Calculated properties

Zr2OsCu [P4/mmm], +0.8% uniaxial strain along [110]
functional: SevenNet-l3i5 (machine-learned potential)
mean atomic volume: 18 Å^3/atom

Tm<sub>5</sub>Fe<sub>9</sub>P<sub>7</sub> [Amm2]
functional: PBE
mean atomic volume: 14 Å^3/atom

GeSi<sub>3</sub>C<sub>4</sub> [Cm], ε<sub>biax</sub> = +2% in the (001) plane
functional: GFN1-xTB (tight binding)
mean atomic volume: 12 Å^3/atom

FeB3N4 [P-6m2], at 1.5 GPa
functional: vdW-DF-cx
mean atomic volume: 9 Å^3/atom

Fe3CoNi [R3m]
functional: MEAM (force field)
mean atomic volume: 12 Å^3/atom

Pd<sub>3</sub>In<sub>2</sub>PCl [R3m], under an applied pressure of 5 GPa
functional: SevenNet-l3i5 (machine-learned potential)
mean atomic volume: 18 Å^3/atom

Li<sub>9</sub>Sn<sub>4</sub> [P6<sub>3</sub>/mmc]
functional: MACE-MPA-0 (machine-learned potential)
mean atomic volume: 19 Å^3/atom

Rb2Hf2O5 [P4/mmm]
functional: LDA
mean atomic volume: 15 Å^3/atom

Ge5C3 [P-43m]
functional: GFN1-xTB (tight binding)
mean atomic volume: 15 Å^3/atom

Sn<sub>4</sub>SSe<sub>3</sub> [Pmmm]
functional: r²SCAN
mean atomic volume: 27 Å^3/atom

RuNi2Si6 [P-3m1]
functional: r²SCAN
mean atomic volume: 14 Å^3/atom

titanium orthosilicate [P2], uniaxially strained by -3% along [001]
functional: SevenNet-l3i5 (machine-learned potential)
mean atomic volume: 16 Å^3/atom

AlB2As2P [P3m1]
functional: MACE-MPA-0 (machine-learned potential)
mean atomic volume: 16 Å^3/atom

rocksalt lithium chloride [Fm-3m]
functional: PBEsol
mean atomic volume: 16 Å^3/atom
expt.: volume = 17.00 Å³/atom (diffraction)

SnGe<sub>6</sub>Si [Cm], ε<sub>biax</sub> = -3% in the (001) plane
functional: GFN1-xTB (tight binding)
mean atomic volume: 24 Å^3/atom

Li2InSb [P4/mmm], +1.6% biaxial strain in the (001) plane
functional: SCAN
remark: doubtful: the k-mesh, or the interpolation on it, may be too coarse
mean atomic volume: 20 Å^3/atom